Simulation summary

When Ba₂LaFeS₅ (Fmmm) is calculated with DFT-r2SCAN, the ΔEf is -1.97 eV per atom.
We ran r²SCAN+U on BaSrCoWO6 (F-43m) and found that its theoretical Eg is 2.54 eV.
When CsBeF₃ (Pnma) is calculated with r²SCAN0, the volume per atom is 18.1 Å³/atom. In experiments on it, the volume is 18.54 Å³/atom (diffraction).
We ran DFT-r2SCAN on LiGaSi (F-43m) and found that its ΔEf is -0.24 eV per atom.
When Ti₂OTe₂ (I4/mmm) is calculated with DFT-r2SCAN, the ΔEf is -1.67 eV per atom.
We ran DFT-r2SCAN on Zr₂Ni₂In (P4/mbm) and found that its total magnetic moment per atom is 0.00 Bohr magnetons per atom.
We ran r²SCAN+rVV10 on BeB₇ (Cm) and found that its volume per atom is 7.3 Å³/atom.
When Ti₂Nb₃Re₂Cu (R-3m) is calculated with DFT-r2SCAN, the mass density is 10.62 g/cc, the atomization energy per atom is 6.15 eV per atom and the electronic density of states at the Fermi level N(EF) is 0.87 per eV per atom.
We ran optB86b-vdW on YAgTe₂ (P3m1) and found that its volume per atom is 31.4 Å³/atom.
When BaCu₂SnSe₄ (Ama2) is calculated with DFT-r2SCAN, the theoretical smallest valence-to-conduction band separation at the same k-point is 0.81 eV. Experimentally, it has a band gap of 1.72 eV (orthorhombic).
When Cs₃Ra₂SbBr₄ (R-3m) is calculated with r²SCAN+rVV10, the total magnetic moment per atom is 0.00 Bohr magnetons per atom.
When WO₂I₂ (Imm2) is calculated with DFT-HSE06, the theoretical smallest valence-to-conduction band separation at the same k-point is 0.71 eV.
We ran DFT-r2SCAN on KCuFe2S4 (P2) and found that its total magnetic moment per atom is 0.00 Bohr magnetons per atom.
When CoFe₄AlO₈ (C2/m) is calculated with r²SCAN+U, the theoretical Eg is 0.52 eV.
When CuAlI4 (I-4) is calculated with DFT-PBE, the total magnetic moment per atom is 0.00 Bohr magnetons per atom.
We ran DFT-r2SCAN on CaYRu₂O₆ (Amm2) and found that its ΔEf is -2.26 eV per atom.
We ran DFT-r2SCAN on Ti2CSe (P63/mmc) and found that its mass density is 5.78 g/cc, its decomposition energy ΔEd (compound minus competing phases) is -73 meV/atom, its atomization energy per atom is 6.10 eV per atom and its electronic density of states at the Fermi level N(EF) is 0.28 per eV per atom.
We ran DFT-PBE on RbYO₂ (R-3m) and found that its volume per atom is 17.5 Å³/atom.
We ran DFT-r2SCAN on MgSbO₃(OH) (Pm) and found that its ΔEf is -1.89 eV per atom.
When Zr₃O₄SeS (P4mm) is calculated with r²SCAN+D4, the ΔEf is -3.08 eV per atom.
We ran r²SCAN+U on Mn₂Pd₅O₁₂ (P2/m) and found that its maximum local magnetic moment is 4.17 Bohr magnetons, its saturation magnetic polarisation Js is 0.00 T and its lowest energy among non-FM spin configurations, referenced to FM is -30 meV per magnetic atom.
We ran r²SCAN+rVV10 on LuAsO₃ (R-3) and found that its total magnetic moment per atom is 0.00 Bohr magnetons per atom.
We ran DFT-r2SCAN on CuAu-type NiPt and found that its total magnetic moment per atom is 0.64 Bohr magnetons per atom. In the lab, Ni0.5Pt0.5 (alloy, Fm-3m) shows a saturation moment per atom of 0.22 μB (average moment per atom).
When Cs2NaInH6 (R-3m) is calculated with DFT-r2SCAN, the volume per atom is 18.0 Å³/atom.